Simulation summary

According to DFT-PBEsol, MgHgSeTe (space group Pmm2, orthorhombic) (remark: without LO-TO splitting) has a highest Γ-point phonon frequency of 271 cm^-1.
According to PET-MAD-S 1.6 (machine-learned potential), In2PSb (space group R3m) (remark: without LO-TO splitting) has a highest Γ-point phonon frequency of 297 cm^-1.
At the DFT-PBEsol level, CdHgZnTe3 (space group P3m1, trigonal) (remark: without LO-TO splitting) shows a highest Γ-point phonon frequency of 179 cm^-1.
At the bond-order (force field) level, ordered CdSe0.5Te0.5 (space group R3m, rhombohedral) (+2% (0001) biaxial strain) (remark: without LO-TO splitting) shows a highest Γ-point phonon frequency of 209 cm^-1.
According to DFT-r2SCAN, Ta2O5 (space group Cmmm, orthorhombic) (remark: without LO-TO splitting) has a highest Γ-point phonon frequency of 859 cm^-1.
According to DFT-PBEsol, Li3SbTe3S (space group R3m, rhombohedral) (remark: without LO-TO splitting) has a highest Γ-point phonon frequency of 401 cm^-1.
At the DFT (LDA) level, rock-salt ScN (space group Fm-3m) (+1.5% biaxial strain in the (001) plane) (remark: without LO-TO splitting) shows a highest Γ-point phonon frequency of 344 cm^-1. Measurements on ScN (Fm-3m) find a highest zone-centre phonon of 340.7 cm⁻¹ (film, spectroscopic ellipsometry).
According to DFT-PBEsol, half-Heusler HfCoBi (space group F-43m) (remark: without LO-TO splitting) has a highest Γ-point phonon frequency of 224 cm^-1.
At the DFT (LDA) level, cubic InP (space group F-43m, cubic) (-2% (001) biaxial strain) (remark: without LO-TO splitting) shows a highest Γ-point phonon frequency of 318 cm^-1. In the lab, unstrained InP (zincblende, F-43m) shows a highest zone-centre phonon of 308.2 cm⁻¹ (4.2 K, quoted from earlier work).
At the DFT-PBE level, TaP (space group I41md) (remark: without LO-TO splitting) shows a highest Γ-point phonon frequency of 403 cm^-1. In the lab, TaP (I41md) shows a highest zone-centre phonon of 410.9 cm⁻¹ (non-centrosymmetric body-centred tetragonal (NbAs type), single crystal, 300 K, polarized micro-Raman).
According to DFT-r2SCAN, chalcopyrite ZnSnSb2 (pressurized to 2 GPa) (remark: without LO-TO splitting) has a highest Γ-point phonon frequency of 214 cm^-1.
At the revPBE level, a free-standing 2D crystal of TaTe2 (remark: without LO-TO splitting) shows a highest Γ-point phonon frequency of 212 cm^-1.
According to DFT-PBE, a sheet of BiSBr (-1.5% biaxial strain in its plane) (remark: without LO-TO splitting) has a highest Γ-point phonon frequency of 244 cm^-1.
At the PET-MAD-S 1.6 (machine-learned potential) level, TiHfSi4 (space group F222) (remark: without LO-TO splitting) shows a highest Γ-point phonon frequency of 382 cm^-1.
According to PET-MAD-S 1.6 (machine-learned potential), FeSi-type RuSi (space group P213) (+2% biaxial strain in the (001) plane) (remark: without LO-TO splitting) has a highest Γ-point phonon frequency of 400 cm^-1.
According to SevenNet-0 (machine-learned potential), Mn3Co2Ni (space group P-3m1) (remark: without LO-TO splitting) has a highest Γ-point phonon frequency of 212 cm^-1.
According to DFT-PBE, CuIr (space group P4/mmm, tetragonal) (remark: without LO-TO splitting) has a highest Γ-point phonon frequency of 237 cm^-1.
According to rVV10, SnSc2Te4 (space group R-3m, rhombohedral) (remark: without LO-TO splitting) has a highest Γ-point phonon frequency of 225 cm^-1.
At the SevenNet-l3i5 (machine-learned potential) level, Fe6GaSn (space group P-6m2, hexagonal) (remark: without LO-TO splitting) shows a highest Γ-point phonon frequency of 236 cm^-1.
According to DFT-PBEsol, Sc2GaN3 (space group P-3m1) (on the lattice of Sc2InN3) (remark: without LO-TO splitting) has a highest Γ-point phonon frequency of 580 cm^-1.
According to Stillinger-Weber (force field), ZnHgSeTe (space group Pmm2) (+1% biaxial strain in the (100) plane) (remark: without LO-TO splitting) has a highest Γ-point phonon frequency of 301 cm^-1.
According to DFT (LDA), B2 ScRu (+2% (111) biaxial strain) (remark: without LO-TO splitting) has a highest Γ-point phonon frequency of 231 cm^-1.
At the DFT-PBEsol level, Na2PdC2 (space group P-3m1, trigonal) ((0001) plane strained biaxially by +2%, remaining dimensions unchanged) (remark: without LO-TO splitting) shows a highest Γ-point phonon frequency of 1837 cm^-1. In the lab, unstrained Na2PdC2 (P-3m1) shows a highest zone-centre phonon of 1862 cm⁻¹ (powder, Raman).
According to r2SCAN+rVV10, rhombohedral graphite (C) (space group R-3m) (remark: without LO-TO splitting) has a highest Γ-point phonon frequency of 1590 cm^-1. Experiment gives C (diamond, Fd-3m) a highest zone-centre phonon of 1332 cm⁻¹ (single crystal, T2g, Raman).
According to MACE-MPA-0 (machine-learned potential), TaW2 (space group Fmmm, orthorhombic) (-2.4% (001) biaxial strain) (remark: without LO-TO splitting) has a highest Γ-point phonon frequency of 187 cm^-1.
At the DFT-PBEsol level, rock salt CaSe (space group Fm-3m, cubic) (remark: without LO-TO splitting) shows a highest Γ-point phonon frequency of 182 cm^-1. When CaSe (Fm-3m) is measured, the highest zone-centre phonon is 168 cm⁻¹ (single crystal, infrared reflection).
According to PET-OMAD-S (machine-learned potential), MgSiN2 (space group R3m, rhombohedral) (remark: without LO-TO splitting) has a highest Γ-point phonon frequency of 1029 cm^-1. Experiment gives MgSiN2 (wurtzite-derived orthorhombic, Pna21) a highest zone-centre phonon of 1026 cm⁻¹ (powder, Raman).
According to DFT-PBEsol, ordered Ga0.5Al0.5N (space group R-3m, rhombohedral) (pressurized to 6 GPa) (remark: without LO-TO splitting) has a highest Γ-point phonon frequency of 705 cm^-1.
According to PET-OMat-S (machine-learned potential), Na2CuClBr2 (space group P3m1, trigonal) (remark: without LO-TO splitting) has a highest Γ-point phonon frequency of 217 cm^-1.
At the rev-vdW-DF2 level, PbCdCl4 (space group P2/m, monoclinic) (remark: without LO-TO splitting) shows a highest Γ-point phonon frequency of 207 cm^-1.
According to WC, rock-salt NaBr (space group Fm-3m) (remark: without LO-TO splitting) has a highest Γ-point phonon frequency of 135 cm^-1. When NaBr (Fm-3m) is measured, the highest zone-centre phonon is 135 cm⁻¹ (film, far-infrared transmission).
At the DFT (LDA) level, MoSeTe (space group P63mc, hexagonal) (remark: without LO-TO splitting) shows a highest Γ-point phonon frequency of 325 cm^-1.